DFT results

According to HSE, a neutral vacancy on the fluorine sublattice (V_F) in silver copper fluoride AgCuF6 (space group P312, #149) (24-site supercell) (remark: doubtful: the cells may be in different spin or electronic states, so their differences needn't come from the stated change) has a calculated widest band gap in the vicinity of the Fermi level of 0.895 eV and a calculated HOMO-LUMO energy gap ΔEHL of 0.895 eV.
At the mTASK level, RhBO3 (space group R-3c) shows a calculated widest band gap in the vicinity of the Fermi level of 1.756 eV and a calculated HOMO-LUMO energy gap ΔEHL of 1.756 eV.
Experiment gives undoped Mg3Pb3P2TeO14 (trigonal, P321) a band gap of 4.96 eV. According to HISS, titanium substituting for phosphorus (Ti_P) in Mg3Pb3P2TeO14 (space group P321, #150) (1 out of 4) has a calculated widest band gap in the vicinity of the Fermi level of 3.378 eV, a calculated HOMO-LUMO energy gap ΔEHL of 1.653 eV, a cell spin magnetic moment of 1 μ_B and a max. atomic spin moment ms of 0.234 μ_B.
At the HSE level, Ge substituting for Si in Li2SiO3 (space group Cmc21) (1 in 6) shows a calculated widest band gap in the vicinity of the Fermi level of 6.710 eV and a calculated HOMO-LUMO energy gap ΔEHL of 6.710 eV.
According to HSE, neutral chromium on the phosphorus site (Cr_P) in CrPO4F (space group C2/c, #15) (28-site supercell) has a calculated widest band gap in the vicinity of the Fermi level of 0.875 eV, a calculated HOMO-LUMO energy gap ΔEHL of 0.000 eV, a cell spin magnetic moment of 9 μ_B and a max. atomic spin moment ms of 2.346 μ_B.
According to DD-RSH-CAM, the magnesium niobium oxide Mg3Nb6O11 (space group P-3m1, #164) has a calculated widest band gap in the vicinity of the Fermi level of 1.567 eV and a calculated HOMO-LUMO energy gap ΔEHL of 1.567 eV.
Experiment gives undoped ScCuO2 (3-layer polytype, R-3m) an optical gap of 3.88 eV (powder, UV-vis absorption spectra). According to r2SCAN+D3(BJ)-ATM, Hf substituting for Sc in delafossite ScCuO2 (space group R-3m) (1 in 13) has a calculated widest band gap in the vicinity of the Fermi level of 2.433 eV and a calculated HOMO-LUMO energy gap ΔEHL of 0.000 eV.
According to r²SCAN, a neutral vacancy on the sulfur sublattice (V_S) (site 3 of 5) in indium sulfide In2S5 (space group Cc, #9) (28-site supercell) has a calculated widest band gap in the vicinity of the Fermi level of 1.321 eV and a calculated HOMO-LUMO energy gap ΔEHL of 1.321 eV.